Simulation summary

| formula | symmetry | theory | remark | result | measured |
|---|---|---|---|---|---|
| NaLiBiSb | P212121 | r2SCAN+rVV10 | - | cell volume per atom 28.5 Å3/atom | - |
| BaMn2Sb2 | I4/mmm | HSE06 | - | calculated energy gap 0.84 eV | band gap = 0.41 eV (tetragonal ThCr2Si2-type, four-probe electrical resistivity) |
| K2Ni2(SeO3)3 | R3m | r2SCAN+U | - | mass density 4.20 g/cm³; E_hull (compound itself excluded from the hull) 5 meV/atom | - |
| URhB4 | Cmmm | r2SCAN | the magnetic order is undecided | net magnetic moment μ 0.37 μB per atom | - |